Calculated properties

r²SCAN gives ordered Cd0.625Zn0.375S0.875Te0.125 in Cm, #8 a lattice constant a of 14.23 Å, a cell parameter along the b axis of 8.140 Å and a unit-cell edge length c of 6.651 Å.

rev-vdW-DF2 gives neutral boron in an interstitial position in Zr5NbC6 in C2/m, #12 (simulation box of 36 atoms) a density of states within about 0.4 eV of the Fermi energy of 0.234 states/eV per atom.

r²SCAN predicts that magnesium incorporated on the indium sublattice in Ca5In in P4/mmm, #123 (on 1 of 4 sublattice sites) has a density of states within about 0.4 eV of the Fermi energy of 0.900 states/eV per atom.

r²SCAN predicts that barium incorporated on the potassium sublattice in KCuS in P63/mmc, #194 (on 1 of 8 sublattice sites) has a lattice constant a of 3.969 Å, a unit-cell edge length c of 9.527 Å, a mean dopant-site bond length (CN = 12) of 3.296 Å and a lattice volume change on a per-atom basis of 0.855 %.

HSE gives the (100) surface of YbFe4Ge2 in P42/mnm (7.1 Å film) a magnetic moment of 1.44 Bohr magnetons per atom.

r²SCAN gives the (10-10) surface of Au7In6Sb2 in P-3m1 (7.9 Å film) a workfunction of 4.49 eV.

As measured, bulk GeI2 (P-3m1) has a band gap of 2.59 eV (optical measurement). GLLB-SC gives an ultrathin sheet of GeI2 in P63mc, #186 (4-layer stack) a calculated minimum vertical band gap of 3.191 eV.

GGA-PBEsol gives the (10-11) LaYO3 surface in P6/mmm, #191 (4.0 Å thick film) an ionization energy of 4.04 eV.

r²SCAN predicts that Li2Sc2TiRu3O12 in P1 has an average nearest-neighbor distance around Ru (CN = 6) of 1.991 Å.

PET-OMat-S (machine-learned potential) gives chlorine incorporated on the sulfur sublattice (next to 2 Pb and 4 Sn) in SnPbS2 in Pmmm, #47 (on 1 of 12 sublattice sites) a substitutional energy of -0.51 eV.

GGA-PBEsol predicts that antimony incorporated on the tin sublattice in Pb2SnSSe2 in P-3m1, #164 (on 1 of 4 sublattice sites) has a calculated energy of the lowest unoccupied state relative to the highest occupied state of 0.000 eV.

HSE gives silver incorporated on the titanium sublattice in pseudobrookite-type MgTi2O5 (on 1 of 12 sublattice sites) a lattice constant a of 3.756 Å, a cell parameter along the b axis of 9.736 Å, a unit-cell edge length c of 9.978 Å, a mean dopant-site bond length (CN = 6) of 2.048 Å and a lattice volume change on a per-atom basis of 1.177 %.

GGA-PBEsol predicts that a neutral vacant chlorine site (site 1 of 2) in RbYIn2Cl6 in R3, #146 (simulation box of 30 atoms) has a total spin magnetic moment of the cell of 1 μ_B and a maximum site-projected spin moment of 0.152 μ_B.

HSE predicts that the (010) Rb2HOBr surface in P21/m, #11 (8.8 Å thick film) has a calculated minimum vertical band gap of 4.598 eV.

BLYP gives Rh4LiSn7 in P1, #1 (middle impurity pair) a density of states within about 0.4 eV of the Fermi energy of 0.450 states/eV per atom.

DFT-LDA predicts that the (001) Sc3Se2S surface in Immm, #71 (17.1 Å thick film) has a workfunction of 3.47 eV.

r²SCAN predicts that a neutral vacant titanium site (8-fold site) in Ti3Co5B2 in P4/mbm, #127 (simulation box of 40 atoms) has a mean outward NN displacement Δr around the defect of -0.041 Å and a maximum displacement of a host atom from its unrelaxed position of 0.100 Å.

r²SCAN predicts that MoGaO4 in I41/a, #88 has a magnetic moment of 0.17 Bohr magnetons per atom.

r²SCAN gives TaNb2Mo4W4 in C2/m, #12 an average nearest-neighbor distance around W (CN = 8) of 2.764 Å and an average nearest-neighbor distance around Mo (CN = 8) of 2.756 Å.

r2SCAN+rVV10 predicts that iron incorporated on the rhodium sublattice (site 1 of 2) in NbRh in Pmma, #51 (on 1 of 12 sublattice sites) has a density of states within about 0.4 eV of the Fermi energy of 0.877 states/eV per atom.

vdW-DF-C09 predicts that the (100) RhPt2Cu8 surface in C2/m, #12 (12.7 Å thick film) has a workfunction of 5.13 eV.

r²SCAN gives the (11-20) Rh3Cu surface in P-6m2, #187 (5.3 Å thick film) a ⟨d_NN⟩ of 2.528 Å, a film thickness t from the outermost nuclear positions of 3.829 Å and a shortest interatomic distance of 2.444 Å.

GGA-PBEsol predicts that the (100) surface of Fe2Pd8Sb in C2/m (20.0 Å film) has a density of states within about 0.2 eV of the Fermi energy of 0.661 states/eV per atom, a spin polarization near E_F of -47.64 % and a maximum site-projected spin moment of 3.362 μ_B.

r2SCAN+D3(BJ)-ATM predicts that K6InTe4Cl in P63mc, #186 has an E_f of -1.36 eV atom⁻¹.

GGA-PBEsol gives the (010) Na2US3 surface in C2/m, #12 (5.9 Å thick film) a maximum site-projected spin moment of 1.747 μ_B.

GGA-PBEsol gives CrSi2-type TaGe2 an E_f of -0.33 eV atom⁻¹.

HSE12s gives the (10-11) surface of SrMg2P2O8 in P-3 (7.8 Å film) an electron affinity of 1.58 eV.

HSE predicts that the (010) Ba3Ag2Sn2 surface in C2/m, #12 (12.4 Å thick film) has a workfunction of 2.63 eV.

MACE-MPA-0 (machine-learned potential) gives RhAu8 in I4/mmm, #139 an atomic volume of 17.6 Å^3/atom.

r²SCAN predicts that lithium incorporated on the zinc sublattice in Nb2ZnAl3 in P63/mmc, #194 (on 1 of 6 sublattice sites) has a density of states within about 0.4 eV of the Fermi energy of 0.338 states/eV per atom.

GGA-PBEsol predicts that La3Ni3Ge2 in Cmcm, #63 (remark: without LO-TO splitting) has a highest-frequency Γ mode without LO–TO splitting of 242 cm⁻¹.

HSE gives the (100) RuCoNiAl surface in I-4m2, #119 (5.4 Å thick film) a magnetic moment of 1.07 Bohr magnetons per atom.